Benchmark for kesterite Cu2ZnSnSe4 (I-4)

Highest zone-center phonon (calculated without LO-TO splitting). Calculations give 225.3 cm⁻¹ with r2SCAN, 187.8 cm⁻¹ with vdW-DF2, 232.3 cm⁻¹ with PET-OMAD-S+D3(BJ) (machine-learned potential), 227.9 cm⁻¹ with LDA, 221.8 cm⁻¹ with PBEsol and 209.7 cm⁻¹ with PET-OMat-S (machine-learned potential). In the lab it is 236 cm⁻¹ (powder, Raman).

Lattice constant a. Calculations give 5.699 Å with r2SCAN, 5.769 Å with PBE and 5.665 Å with PBEsol. In the lab it is 5.68 Å, 5.688 Å (tetragonal), 5.694 Å (300 K, powder XRD) and 5.682 Å (powder XRD).

Density. Calculations give 5.63 g/cm³ with r2SCAN, 5.426 g/cm³ with PBE, 5.72 g/cm³ with r2SCAN+rVV10, 5.54 g/cm³ with HSE06 and 5.728 g/cm³ with PBEsol. In the lab it is 5.68 g/cm³ (tetragonal, experimental), 5.689 g/cm³ (tetragonal) and 5.67 g/cm³.

Band gap. Calculations give 0.21 eV with PBEsol+U, 0.00 eV with TM, 0.07 eV with r2SCAN, 0.00 eV with SG4, 0.00 eV with PBE+D3, 1.02 eV with B3PW91, 0.00 eV with PBEsol, 0.09 eV with r2SCAN+rVV10, 0.71 eV with HSEsol, 0.00 eV with MS2, 0.00 eV with PBE, 1.40 eV with PBE0, 0.80 eV with HSE06 and 0.00 eV with LDA. In the lab it is 1.05 eV (kesterite, direct, at zone centre, diffuse reflectance and transmission), 1.0 eV (kesterite, approximate value) and 0.93 eV (tetragonal (kesterite or stannite), 300 K, spectroscopic ellipsometry).